Within r2SCAN, tetragonal TlS in I4/mcm (external pressure of 2 GPa) is found to have an average volume per atom of 25.2 Å³/atom. Experiment gives TlS (I4/mcm) at ambient pressure a volume of 25.76 Å³/atom (diffraction).

R8 Si (+2% biaxial strain parallel to (0001)) was studied in r2SCAN, where its calculated smallest direct gap equals 1.186 eV. Measurements on unstrained Si (phase not stated) find a smallest direct gap of 3.4 eV (4.2 K, at the Γ point).

AgP2 in P2_1/c (+2% biaxial strain parallel to (001)) was studied in PBEsol+D3 (remark: doubtful), where its effective mass of electrons equals 0.35 m0.

Within PBE, InCsP2S6 in Imm2 is found to have an average volume per atom of 31.6 Å³/atom.